DFT results

BVSi2 [R3m], at 4 GPa
functional: PET-OMat-S (machine-learned potential)
atomic volume: 12 Å3/atom

tungsten mononitride [P6₃/mmc, no. 194], -3% biaxial strain in the (0001) plane
functional: DFT (PBE)
atomic volume: 10 Å3/atom
measured: unstrained WN (P-6m2): volume = 10.23 Å³/atom (diffraction)

V₃PdCu₃Zn [P4mm, no. 99]
functional: revPBE
atomic volume: 14 Å3/atom

KScMg₂F₈ [Cm, no. 8]
functional: WC
atomic volume: 13 Å3/atom

La₂PtAlSn₂ [Imm2, no. 44], +1.6% biaxial strain in the (001) plane
functional: SevenNet-l3i5 (machine-learned potential)
atomic volume: 27 Å3/atom

rock-salt NbC [Fm-3m]
functional: vdW-DF-cx
atomic volume: 11 Å3/atom
measured: volume = 11.16 Å³/atom (diffraction)

CdZnSe₂ [P3m1, no. 156]
functional: DFT (PBEsol)
atomic volume: 25 Å3/atom

MoIr9 [P-6m2]
functional: DFT (r2SCAN)
atomic volume: 14 Å3/atom